formula; symmetry; system; measured; theory; remark; result
TlAsH4; C2; -; -; PBEsol; doubtful; harmonic mean of the directional hole effective masses 0.434 mₑ
brownmillerite Sr2In2O5; Ima2; +1.6% biaxial strain in the (100) plane; -; SevenNet-l3i5 (machine-learned potential); -; "energy relative to the unstrained structure 3.723 meV per atom; avg. in-plane stress (+ = tension) 2.284 GPa"
Hg4ZnSe2Te3; R3m; -; -; MACE-MPA-0 (machine-learned potential); -; formation enthalpy -0.24 eV per atom
BaTi2PbO6; P4/mmm; -; -; r2SCAN; -; average volume per atom 12.5 Å^3/atom
CrV2Te4; C2/m; -; -; AM05; -; total magnetic moment per atom 0.49 μB per atom
C14H16Ag2N6O8; P-1; at 2 GPa; C14H16Ag2N6O8 (P-1) at ambient pressure: volume = 9.93 Å³/atom (173 K, diffraction); HSE06+D3(BJ); -; average volume per atom 9.1 Å^3/atom
RbAg3I6; Cmmm; at 1.5 GPa; -; PBEsol; -; average volume per atom 33.7 Å^3/atom
PbCdSe2; P3m1; at 2 GPa; -; r2SCAN; -; theoretical Eg^dir 1.461 eV
Rb2GeBr2I2; I4/mmm; +1% biaxial strain in the (001) plane; -; r2SCAN; -; electron band mass 0.21 mₑ
CsSnI2Br; Pmmm; started as Pmmm; -; r2SCAN; -; formation enthalpy -1.25 eV per atom
Zr4BN3; Pm-3m; at 8 GPa; -; OFR2; -; average volume per atom 12.1 Å^3/atom
MnFe14Si; Cmmm; +1.5% uniaxial strain along [100]; -; PET-OMat-S (machine-learned potential); -; average volume per atom 11.3 Å^3/atom
Cs2YbBrCl3; Cmcm; -; -; PBEsol; -; formation enthalpy -2.28 eV per atom
Ta4V5; P-3m1; on the lattice of Ta4Nb5; -; r2SCAN; doubtful; bulk modulus B 79 GPa
BaSnHf2O6; Pmm2; -; -; mBJ; doubtful; harmonic mean of the directional hole effective masses 2.086 mₑ
wolframite-type NiMoO4; P2/c; -; -; SevenNet-0 (machine-learned potential); -; average volume per atom 11.2 Å^3/atom
LaFe7O12; Im-3; -; -; PBEsol; -; "electronic density of states near the Fermi level (within about 0.4 eV) 0.871 states/eV per atom; spin polarisation near the Fermi level -77.83 %"
CrNi6Sn; P4/mmm; +2% uniaxial strain along [001]; -; r2SCAN; -; average volume per atom 11.8 Å^3/atom
AgTi4; R-3m; -; -; EAM (force field); -; "C44 26.40 GPa; Poisson's ratio (Hill) 0.352; longitudinal acoustic velocity (polycrystalline average) 5.017 km s⁻¹; vt (polycrystal) 2.396 km s⁻¹; Debye temperature ΘD from the average sound velocity 306.9 K"
Al3B5Sb5As3; P3m1; -; -; PET-OMAD-S (machine-learned potential); -; "C44 36.47 GPa; Poisson's ratio (Hill) 0.275; empirically predicted hardness HV 6.392 GPa; longitudinal acoustic velocity (polycrystalline average) 5.169 km s⁻¹; vt (polycrystal) 2.879 km s⁻¹; Debye temperature ΘD from the average sound velocity 353.5 K"
Cu2NiAl2B2; Cmmm; -; -; SevenNet-l3i5 (machine-learned potential); without LO-TO splitting; top zone-centre optical mode 943 1/cm
TiCo2CuAlGa; Pmm2; Pmm2 order with 50% unlike pairs; -; mBEEF; doubtful: it includes the strain energy of another functional's geometry; formation enthalpy -0.39 eV per atom
Co2Al3; P-3m1; -; -; LDA; -; average volume per atom 13.0 Å^3/atom
Y2Pb; P4/nmm; -; -; PET-MAD-S 1.6 (machine-learned potential); -; formation enthalpy -0.63 eV per atom